According to HSE03, the Ca2CuFeO3Se (100) surface [P4/nmm] (thickness t = 5.7 Å) has a largest spin moment on one atom of 3.927 μB.

According to MACE-MPA-0 (machine-learned potential), K2MgGeSe4 [I-42m] has a shear modulus (Hill average) of 5.79 GPa, a Young's modulus (Hill average) of 15.81 GPa, an elastic constant C11 of 28.75 GPa, an elastic constant C12 of 12.75 GPa, an elastic constant C13 of 8.57 GPa and an elastic constant C33 of 67.97 GPa.

At the GGA-PBEsol level, Hf4NbC2N3 [C2/m] shows a density of states within about 0.4 eV of the Fermi level of 0.282 states/eV per atom.

At the LDA level, a nanosheet of zirconium diselenide [P-6m2] (2 ML) (remark: doubtful: the result may have an error that comes from the set-up or the analysis) shows an electron affinity of 5.58 eV. Experimentally, ZrSe2 (P-3m1) has an electron affinity of 5.02 eV ((001) face, photoemission threshold minus known band gap).

According to r²SCAN, the MAX-phase V2GaC (10-10) surface (thickness t = 12.6 Å) has a mean distance to the nearest neighbour of 2.153 Å, a distance between the film's outermost nuclei of 11.66 Å and a shortest distance between two atoms of 1.942 Å.

At the MEAM (force field) level, Fe2Mn [P-3m1] shows a bulk modulus of 147 GPa.

At the LDA level, a nanosheet of Ti2TeSe6 [C2/m] (3 ML) (remark: doubtful: the gap is so narrow that the bands may be crossed or inverted) shows a calculated smallest direct gap of 0.168 eV.

At the MGGAC level, the YLF (001) surface [I4_1/a] (thickness t = 13.3 Å) shows an ionization energy of 9.47 eV.

According to HSE03, a neutral H interstitial in Hf3VC2As2 [P3m1] (32-atom cell) has a density of states within about 0.4 eV of the Fermi level of 0.326 states/eV per atom.

According to r²SCAN, ordered Zr2N2Te0.25Se0.75 [Imm2] has a volume of 15.7 Å³/atom.

According to r²SCAN, Ta5TiC5Si [Cm] has a density of states within about 0.4 eV of the Fermi level of 0.318 states/eV per atom.

According to r²SCAN, neutral antisite Sb on the Cu sublattice (site 1 of 11) in Cu11Sb3 [Pm] (28 atoms per supercell) has a density of states within about 0.4 eV of the Fermi level of 0.225 states/eV per atom.